Simulation summary

B5P4Sb (space group #44) by DFT-r2SCAN => calculated lowest direct bandgap 0.731 eV
ordered CdS0.8Se0.2 (space group #160), at 8 GPa by BLYP => calculated lowest direct bandgap 0.928 eV
zinc-blende CdTe (space group F-43m), +4.5% shear strain between [001] and [110] by DFT-HSE06 => calculated lowest direct bandgap 1.380 eV, strain energy per atom 4.578 meV per atom, shearing stress (τ) 0.921 GPa [expt.: unstrained CdTe (cubic, F-43m): band gap = 1.45 eV]
ordered Ba0.5Ca0.5As (space group #187) by HSEsol+SOC => calculated lowest direct bandgap 1.057 eV, reciprocal of the direction-averaged inverse hole effective mass 0.581 mₑ
As4BrKO6 (space group #191), on the lattice of KAs4O6Cl by DFT-PBEsol => calculated lowest direct bandgap 3.221 eV
Ca3Cu2Zn2P4 (space group P-3m1) by r2SCAN+SOC => calculated lowest direct bandgap 0.583 eV
Ge3S2Se4 (space group #164) by DFT-HSE06 (remark: doubtful) => calculated lowest direct bandgap 0.884 eV
Cd3Mg3Se5Te (space group #156), -1.6% uniaxial strain along [0001] by DD-RSH-CAM => calculated lowest direct bandgap 1.967 eV
CoPSe (space group #198) by DFT-r2SCAN => calculated lowest direct bandgap 1.443 eV
Hg2MgS6Zn3 (space group #8), +4.5% shear strain between [001] and [010] by DFT-PBEsol => calculated lowest direct bandgap 0.742 eV
AsCaCdSbSr (space group #36), +2% uniaxial strain along [100] by DFT-r2SCAN => calculated lowest direct bandgap 0.996 eV
zinc-blende BP (space group F-43m), +2% uniaxial strain along [110], other dimensions held by HLE17 => calculated lowest direct bandgap 3.850 eV [expt.: BP (F-43m): smallest direct gap = 4.25 eV (film, photo- and electroreflectance)]
KLi2BN2 (space group I4/mmm) by DFT-HSE06 => calculated lowest direct bandgap 4.936 eV
Cu2HgGeSe2Te2 (space group Fmm2), +1.6% biaxial strain in the (010) plane by DFT-HSE06 (remark: doubtful) => calculated lowest direct bandgap 0.369 eV
Sn2STeSe2 (space group Cm) by rVV10 => calculated lowest direct bandgap 0.802 eV
AuCuSc2Te4 (space group #121), on the lattice of AuCuIn2Te4 by DFT-HSE06 => calculated lowest direct bandgap 1.576 eV
Br (space group #166) by B3LYP => calculated lowest direct bandgap 2.457 eV
ordered AlP0.75As0.25 (space group #121), -1.2% uniaxial strain along [001] by DFT-HSE06 => calculated lowest direct bandgap 2.116 eV
ordered Ba0.75Ca0.25Te (space group #65), +2% biaxial strain in the (001) plane by DFT-HSE06 => calculated lowest direct bandgap 2.280 eV
AgBO4Zn2 (space group #121) by DFT-HSE06 => calculated lowest direct bandgap 3.093 eV
CaHg4Se4Te2Zn (space group #8), at 4 GPa by PBE0 => calculated lowest direct bandgap 1.849 eV
Se2Si (space group #122), at 6 GPa by DD-RSH-CAM => calculated lowest direct bandgap 2.666 eV
O3PbTi (space group #11) by DFT-HSE06 => calculated lowest direct bandgap 4.189 eV
AgCl7Cs2 (space group #139), +1.6% uniaxial strain along [001] by BEEF-vdW => calculated lowest direct bandgap 0.866 eV
BrRbS3 (space group #160) by DFT-HSE06 => calculated lowest direct bandgap 2.865 eV
Pb4S2SeTe (space group #99) by DFT-HSE06 => calculated lowest direct bandgap 0.915 eV
InO4Rb2Tl (space group #10), -1% biaxial strain in the (010) plane by r2SCAN0 => calculated lowest direct bandgap 3.734 eV
IBr (space group P21/c) by DD-r2SCANH => calculated lowest direct bandgap 2.291 eV
SrMg2PAs (space group P3m1), on the lattice of CaMg2PAs by DD-r2SCANH => calculated lowest direct bandgap 3.173 eV
KBaBiWO6 (space group F-43m) by PBEsol0 => calculated lowest direct bandgap 3.686 eV
AsBa2F2SbZn2 (space group #99) by DFT-r2SCAN (remark: doubtful: the gap is so narrow that the bands may be crossed or inverted) => calculated lowest direct bandgap 0.126 eV
CdO8Sn3Zn (space group #8), +1.5% uniaxial strain along [010] by DFT-HSE06 => calculated lowest direct bandgap 2.969 eV